DFT results

Compound & Symmetry & Case & Method & Remark & Result & lab value \\
\hline
Ba$_{3}$Cr$_{2}$MnO$_{9}$ & C2, monoclinic & - & r²SCAN & - & largest local magnetic moment (spin contribution) 2.840 Bohr magnetons & - \\
B2 MnPd & - & - & PBEsol & not the ground state & V/N 14 Å³/atom & volume = 15.63 Å³/atom (diffraction) \\
Zn4InScO7 & P63/mmc & +2% biaxial strain in the (0001) plane & PBE & - & m$_{e}$* 0.20 m0 & - \\
As$_{3}$Li$_{4}$Mn$_{4}$P & P4mm, tetragonal & - & PET-OMat-S (machine-learned potential) & - & V/N 15 Å³/atom & - \\